{"formula": "Mg-Sc-Pt compound Mg2Sc2Pt3", "sg": "R-3m", "xc": "GGA-PBEsol", "volume [Å³ per atom]": 18.2}
{"formula": "Bi", "sg": "Pnma", "case": "P = 6 GPa", "experiment": "Bi (phase not stated): band gap 0.8 eV (monolayer, planar honeycomb bonded to SiC(0001), topologically nontrivial gap)", "xc": "GGA-PBEsol", "calculated band gap [eV]": 0.00}
{"formula": "Ag2 Cd1 Ge1 O3 Se1", "sg": "Cm", "xc": "MACE-MPA-0 (machine-learned potential)", "shear modulus (Hill average) [GPa]": 12.43, "Young's modulus (Hill average) [GPa]": 34.83, "Poisson's ratio (Hill average)": 0.401, "longitudinal speed of sound in a polycrystal [km/s]": 3.474, "transverse speed of sound in a polycrystal [km/s]": 1.412, "elastic Debye temperature [K]": 183.1}
{"formula": "O6 S1 W1", "case": "freestanding sheet", "xc": "r2SCAN meta-GGA", "mean distance to the nearest neighbour [Å]": 1.643, "height between the outermost atoms [Å]": 7.600, "lattice constant a [Å]": 3.119, "lattice constant b [Å]": 3.939, "mean distance from the S site to its 5 nearest neighbours [Å]": 1.922}
{"formula": "MgHgGe2P4", "sg": "I-4", "case": "+1.2% uniaxial strain along [001]", "xc": "LAK", "median energy of the optical transitions [eV]": 4.430}
{"formula": "Ag2ScAlO4 (silver scandium aluminum oxide)", "sg": "R-3m", "xc": "SevenNet-l3i5 (machine-learned potential)", "remark": "without LO-TO splitting", "highest zone-center phonon [cm⁻¹]": 672}
{"formula": "ZnO2 (zinc oxide)", "sg": "P42/mnm", "xc": "DFT-LDA", "remark": "doubtful: it includes the strain energy of another functional's geometry", "energy relative to the Pa-3 structure [meV/atom]": 513.3}
{"formula": "BaCu2O2 (barium copper oxide)", "sg": "I41/amd", "case": "-1.5% (110) biaxial strain", "xc": "HSEsol", "calculated smallest direct gap [eV]": 2.458}
{"formula": "Hf2CoN2 (hafnium cobalt nitride)", "sg": "I4/mmm", "xc": "HSE06 hybrid DFT", "remark": "doubtful", "largest spin moment on one atom [μB]": 1.127}
{"formula": "CdSnO2 (cadmium tin oxide)", "sg": "Pmm2", "case": "P = 8 GPa", "xc": "r2SCAN meta-GGA", "remark": "doubtful", "hole mass (harmonic mean over directions) [m_e]": 0.397}
{"formula": "MgHg4S5 (magnesium mercury sulfide)", "sg": "P3m1", "case": "uniaxial ε_[1-100] = -3%, ε⊥ = 0", "xc": "HSE06 hybrid DFT", "calculated band gap [eV]": 0.72}
{"formula": "C10H4Br2N4S4", "sg": "P21/c", "case": "P = 1 GPa", "xc": "DFT-LDA", "hole mass (harmonic mean over directions) [m_e]": 1.072}
{"formula": "WRh3", "sg": "Pm-3m", "xc": "GGA-PBEsol", "density of states within about 0.2 eV of the Fermi level [states/eV per atom]": 0.723, "mean Fermi velocity [10⁵ m/s]": 3.959, "shear modulus (Hill average) [GPa]": 176.1, "Young's modulus (Hill average) [GPa]": 446.2, "energy relative to the P63/mmc structure [meV/atom]": 58.32, "Poisson's ratio (Hill average)": 0.267}
{"formula": "Cr2Ti3O8", "sg": "C2/m", "xc": "GGA-PBEsol", "largest spin moment on one atom [μB]": 2.569}
{"formula": "F6 Ge1 Zr1", "sg": "Cmme", "xc": "DFT-LDA", "calculated smallest direct gap [eV]": 4.496}
{"formula": "orthorhombic benzene (C6H6)", "experiment": "band gap 7.6 eV (lower end of the quoted range of measured gaps)", "xc": "r2SCAN+D3(BJ)", "calculated band gap [eV]": 4.65}